DFT (PBEsol) predicts that a sodium-for-scandium substitution (site 1 of 2) in orthorhombic discandium trisulfide (Sc<sub>2</sub>S<sub>3</sub>) (space group Fddd, #70) (1/16 substitution) has a theoretical largest spacing between adjacent energy levels near the Fermi level of 0.899 eV and a theoretical energy separation between the highest filled and lowest empty states of 0.000 eV. Experimentally, Sc2S3 (Fddd) has an optical gap of 2.53 eV (at an unstated temperature, by diffuse reflectance, on a powder).

DFT (LDA) gives H substituting for O (6-fold site) in A-type Y2O3 (space group P-3m1) (5.56% H) a theoretical largest spacing between adjacent energy levels near the Fermi level of 3.669 eV and a theoretical energy separation between the highest filled and lowest empty states of 0.000 eV. In experiments on undoped Y2O3 (Ia-3), the band gap is 5.6 eV (approximate).

DFT (r2SCAN) predicts that Ni substituting for Si in tetragonal SiS2 (space group I-42d) (1 in 8) has a theoretical largest spacing between adjacent energy levels near the Fermi level of 2.364 eV and a theoretical energy separation between the highest filled and lowest empty states of 0.502 eV.

B3PW91 predicts that a selenium atom occupying an oxygen lattice site (Se_O) in spinel Cu2GeO4 (on 1 of 16 sublattice sites) has a theoretical largest spacing between adjacent energy levels near the Fermi level of 2.141 eV, a theoretical energy separation between the highest filled and lowest empty states of 2.141 eV, a net spin magnetic moment per cell of 0.000 μB and a maximum site-projected spin moment of 0.707 μB.

vdW-DF3-opt1 predicts that a tin atom occupying a germanium lattice site (Sn_Ge) in GeMg2O4 (space group Fd-3m) (on 1 of 8 sublattice sites) has a theoretical largest spacing between adjacent energy levels near the Fermi level of 3.098 eV and a theoretical energy separation between the highest filled and lowest empty states of 3.098 eV. Measurements on GeMg2O4 (spinel, Fd-3m) find an optical gap of 5.1 eV (film, spectroscopic ellipsometry).

hybrid DFT (HSE06) predicts that hexagonal-diamond Ge has a theoretical largest spacing between adjacent energy levels near the Fermi level of 0.360 eV and a theoretical energy separation between the highest filled and lowest empty states of 0.360 eV.

DFT (r2SCAN) predicts that I12NiSc7 (space group R-3) has a theoretical largest spacing between adjacent energy levels near the Fermi level of 0.458 eV and a theoretical energy separation between the highest filled and lowest empty states of 0.291 eV.

PBEsol0 predicts that NbO5V (space group Pnma) has a theoretical largest spacing between adjacent energy levels near the Fermi level of 4.102 eV and a theoretical energy separation between the highest filled and lowest empty states of 4.102 eV.